Crystal	Space group	Functional	Formation energy from the elements [eV per atom]	expt.
Bi$_{2}$Te	P-3m1	r2SCAN	-0.15	-
HgPt$_{2}$S$_{3}$	I-4m2	HSE06	-0.40	-
MgPd$_{2}$Tl	Fm-3m	r2SCAN	-0.45	-
Ba$_{2}$Si (dibarium silicide)	Pnma	HSE06	-0.38	formation enthalpy -107 kJ/mol (powder, Knudsen effusion vapour pressures)
Rb$_{2}$CuTaSe$_{4}$	Fddd	r²SCAN+rVV10	-1.11	-
PbBiO2Br	Cmcm	HSE06	-1.18	-
AgI	P-3m1	r²SCAN+D4	-0.29	AgI (phase not stated): formation enthalpy -62 kJ/mol (298 K)
Ge3Si2O9	C2	r²SCAN+rVV10	-2.20	-